First-principles data

1. lutetium copper tin sulfide (LuCuSnS3) in No. 11: r2SCAN (remark: without LO-TO splitting) highest-frequency Γ mode without LO–TO splitting 307 cm-1
2. Ca2MgRh2 in Immm: r2SCAN (remark: without LO-TO splitting) highest-frequency Γ mode without LO–TO splitting 301 cm-1
3. zinc metagermanate in No. 38, +2.4% strain applied along the [010] axis: r2SCAN+D3(BJ)-ATM (remark: without LO-TO splitting) highest-frequency Γ mode without LO–TO splitting 824 cm-1
4. Y-Ti-Ru compound Y3TiRu4 in No. 123: PBEsol (remark: without LO-TO splitting) highest-frequency Γ mode without LO–TO splitting 284 cm-1
5. potassium aluminum phosphide (K3AlP2) in No. 72: PBEsol (remark: without LO-TO splitting) highest-frequency Γ mode without LO–TO splitting 372 cm-1
6. cesium indium selenide (CsInSe2) in No. 119: WC (remark: without LO-TO splitting) highest-frequency Γ mode without LO–TO splitting 221 cm-1
7. ordered ZrS1.5Te0.5 in No. 156: vdW-DF-C09 (remark: without LO-TO splitting) highest-frequency Γ mode without LO–TO splitting 335 cm-1
8. cobalt indium silicide (CoInSi) in No. 11: MACE-MPA-0 (machine-learned potential) (remark: without LO-TO splitting) highest-frequency Γ mode without LO–TO splitting 329 cm-1
9. W-Mo compound WMo2 in No. 2: HSE06 (remark: without LO-TO splitting) highest-frequency Γ mode without LO–TO splitting 272 cm-1
10. strontium metasilicate in No. 19, same cell size and shape as BaSiO3: r2SCAN (remark: without LO-TO splitting) highest-frequency Γ mode without LO–TO splitting 1042 cm-1
11. YFeAl2 in Cmcm: HSE06 (remark: doubtful: the run may have ended in a false, metastable or unconverged electronic or spin state; without LO-TO splitting) highest-frequency Γ mode without LO–TO splitting 341 cm-1
12. ordered Sn0.5Si0.5P in No. 122: PET-MAD-S 1.6 (machine-learned potential) (remark: without LO-TO splitting) highest-frequency Γ mode without LO–TO splitting 484 cm-1
13. ordered Ni4Sn0.5Ge0.5 in No. 12: PBEsol (remark: without LO-TO splitting) highest-frequency Γ mode without LO–TO splitting 324 cm-1
14. Au2ZnSnS3Te in No. 8, same cell size and shape as Au2CdSnS3Te: PBEsol (remark: without LO-TO splitting) highest-frequency Γ mode without LO–TO splitting 314 cm-1
15. Ba-Ca-Cd compound BaCa4Cd in No. 123, biaxial ε_∥ = +1.5%, (001) plane: r2SCAN (remark: without LO-TO splitting) highest-frequency Γ mode without LO–TO splitting 172 cm-1
16. ScAgTe2 in P-421m: r2SCAN (remark: without LO-TO splitting) highest-frequency Γ mode without LO–TO splitting 197 cm-1
17. HfZrCS in No. 160: SevenNet-0 (machine-learned potential) (remark: without LO-TO splitting) highest-frequency Γ mode without LO–TO splitting 445 cm-1
18. scandium gallium oxide (Sc3GaO) in No. 221: PBEsol (remark: without LO-TO splitting) highest-frequency Γ mode without LO–TO splitting 532 cm-1
19. Ba4Ge3O10 in No. 139, -1.5% strain applied along the [110] axis: r2SCAN (remark: without LO-TO splitting) highest-frequency Γ mode without LO–TO splitting 585 cm-1
20. platinum telluride (PtTe) in No. 160: HSE06 (remark: without LO-TO splitting) highest-frequency Γ mode without LO–TO splitting 197 cm-1; vs lab value: PtTe (R-3m): highest zone-centre phonon = 185.1 cm⁻¹ (film, Raman)
21. Pt-Au compound PtAu3 in No. 12, biaxial ε_∥ = +2.4%, (001) plane: PBEsol (remark: without LO-TO splitting) highest-frequency Γ mode without LO–TO splitting 161 cm-1
22. HfTiMoPd in P4mm: r2SCAN (remark: without LO-TO splitting) highest-frequency Γ mode without LO–TO splitting 276 cm-1
23. Cs2SeSO5 in No. 1: r2SCAN (remark: without LO-TO splitting) highest-frequency Γ mode without LO–TO splitting 1108 cm-1
24. tantalum niobium cobalt silicide (TaNbCo2Si2) in No. 115, biaxial ε_∥ = +0.75%, (001) plane: r2SCAN (remark: without LO-TO splitting) highest-frequency Γ mode without LO–TO splitting 386 cm-1